Calculations on orthorhombic Cu₂GeTe₃(011) surface (Imm2) (outermost layer Te, subsurface Ge) with r2SCAN+rVV10 yield a vacuum work function of 5.29 eV. With DFT-r2SCAN, we obtain for orthorhombic Bi₂Ga₄O₉ (Pbam) an atomic volume of 13.0 Å³ per atom. Experiment gives it a volume of 12.95 Å³/atom (300 K, diffraction). Calculations on Ga on the La site in orthorhombic Sr₂LaGaO₅ (Fmmm) with r2SCAN with HSE06 band edges yield a charge-state transition level (+1/0) referenced to the VBM of 0.82 eV, a charge-state transition level (+1/0) under the CBM of 4.17 eV, a charge-state transition level (0/-2) referenced to the VBM of 2.91 eV and a charge-state transition level (0/-2) under the CBM of 2.08 eV. Calculations on monoclinic Lu₂ZnO₄(311) surface (C2/m) (outermost layer ZnO (out of ZnO₄), subsurface 3 O (out of ZnO₄) and 2 Lu, from the bulk band edges) with DFT-HSE06 yield an E_vac − E_CBM of 2.35 eV. With DFT-HSE06, we obtain for the vacancy–vacancy complex (V_O–V_O) in alpha-BeO (remark: v_O–v_O(-4) may not be converged; some electrons of v_O(-4) may be the host's own; v_O(-4) has rearranged away from the named sites; v_O(-4) may not be converged; the host may rearrange around v_O(-4)) a binding energy E_b for Fermi level at the conduction band minimum (positive if bound) of -2.31 eV. Calculations on rhombohedral Mg₃Ga₂S₆(101̄1) surface (R3) (outermost layer half a layer of S, subsurface Ga and, on the other side, outermost layer half a layer of S, subsurface Mg and S) with DFT-r2SCAN yield an average surface energy of the two slab faces of 0.69 J m⁻² and a mean direction-averaged surface stress (tensile positive) of -0.1 N/m. Calculations on the (110) surface of AlVSbO6 (P42nm) (ending in 3 O over Al2V2Sb2O6) with r2SCAN+U yield an occupied surface-state energy referenced to the valence band top of 0.88 eV, a depth of empty surface states below the conduction band minimum of 0.10 eV and a tensile surface stress τ averaged over in-plane directions of 1.4 N/m. With DFT-HSE06, we obtain for interstitial Ge diffusion in fluorite-type CaF₂ (doubly positive) (remark: r2SCAN's barrier changed by -0.34 eV from the smaller supercell to the larger, so it may not be converged in the cell's size) an energy barrier for three-dimensional migration of 1.93 eV.